Calculated properties

| Crystal | Symmetry | System | Functional | Remark | Result | lab value |
|---|---|---|---|---|---|---|
| O8 Si3 Ti1 | P3 | - | rigid-ion Morse (force field) | - | V/N 17.9 Å³/atom | - |
| YSc2In2N5 | R3m | +1.5% biaxial strain in the (0001) plane | PET-MAD-S 1.6 (machine-learned potential) | - | strain energy per atom 7.074 meV/atom; average in-plane stress (tensile positive) 5.900 GPa | - |
| PdAu | R-3m | -1% biaxial strain in the (10-10) plane | DFT (PBEsol) | - | electronic density of states near the Fermi level (within about 0.2 eV) 0.653 states/eV per atom; mean Fermi velocity ⟨vF⟩ 5.086 10⁵ m/s; strain energy per atom 2.528 meV/atom; average in-plane stress (tensile positive) -2.520 GPa | - |
| As2 Pb1 Si1 | R3m | - | PW91 | - | electronic density of states near the Fermi level (within about 0.2 eV) 0.471 states/eV per atom | - |
| Sr3Sc3In2C2 | P-4m2 | - | DFT (LDA) | - | electronic density of states near the Fermi level (within about 0.2 eV) 0.984 states/eV per atom | - |
| Sr2TiSnO6 | P4/m | -2.25% biaxial strain in the (110) plane | DFT (PBE) | - | V/N 12.6 Å³/atom | - |
| Hf1 Nb1 O6 Ti1 | Imm2 | - | DFT (PBE) | - | ΔEf -2.81 eV/atom | - |
| Ge1 O8 Ti3 | P4/mmm | - | PBE+U | - | V/N 9.5 Å³/atom | - |
| MoSeS | P-3m1 | - | rev-vdW-DF2 | - | ΔEf -0.85 eV/atom | - |
| γ-Si3N4 | Fd-3m | - | PET-OMat-S (machine-learned potential) | - | V/N 8.4 Å³/atom | Si3N4 (P63/m): volume 10.39 Å³/atom (200 K, diffraction) |
| ordered Sn0.2Ge0.8Te | Cm | - | AM05 | - | average electron effective mass 0.23 m_0 | - |
| Mn2 N1 Ni2 | Cmmm | at 3 GPa | PW91 | - | electronic density of states near the Fermi level (within about 0.2 eV) 0.734 states/eV per atom; DOS spin polarization near EF -27.46 %; largest local magnetic moment (spin contribution) 2.563 Bohr magnetons | - |
| Bi2 Ca1 Ge1 Zn1 | P-6m2 | - | DFT (LDA) | - | electronic density of states near the Fermi level (within about 0.2 eV) 0.435 states/eV per atom | - |
| Nb3VSe4Te4 | P3m1 | +1% biaxial strain in the (10-10) plane | PBE+D3(BJ) | - | magnetic moment per atom 0.07 μ_B/atom | - |
| ordered Si0.5Ge0.5 | R-3m | -1% biaxial strain in the (0001) plane | PET-MAD-S 1.6 (machine-learned potential) | - | V/N 21.1 Å³/atom | - |
| Mg1 O6 Ta2 | P42/mnm | - | DFT (PBE) | - | calculated bandgap 2.96 eV | band gap 4.28 eV (absorption edge in optical transmission) |
| ordered Sn0.5Ge1.5SiN4 | Pm | +1% biaxial strain in the (001) plane, other dimensions held | DFT (PBE) | - | mean distance to the closest neighbouring atom 1.824 Å; shortest bond length from N to its first coordination sphere 1.766 Å; largest N–ligand distance in the first coordination shell 2.023 Å | - |
| InGaSb2 | P3m1 | -2% biaxial strain in the (0001) plane | DFT (PBEsol) | - | out-of-plane strain normal to (0001) 1.036 % | - |
| CaCuP | P63/mmc | -0.5% biaxial strain in the (0001) plane | DFT (PBEsol) | doubtful | average in-plane stress (tensile positive) -0.979 GPa | - |
| Sn4Ge2HfSiO16 | Fmmm | - | DFT (PBE) | - | hole eff. mass (directional harmonic avg.) 1.941 m_0 | - |
| C1 Co2 Fe1 Sn1 | P4/mmm | -0.75% biaxial strain in the (001) plane | DFT (PBE) | - | out-of-plane strain normal to (001) 0.563 % | - |
| Au2Pb | Fd-3m | +1.6% biaxial strain in the (001) plane | DFT (LDA) | - | wavenumber of the lowest-lying optical phonon at the Brillouin zone centre (negative if imaginary) -35.61 cm^-1 | - |
| Ge1 O8 Si2 Ti1 | P-1 | at 4 GPa | PBE0 | - | calculated min. direct gap 4.285 eV | - |
| TaWSe4 | P-6m2 | - | PBE+D3(BJ) | - | V/N 20.6 Å³/atom | - |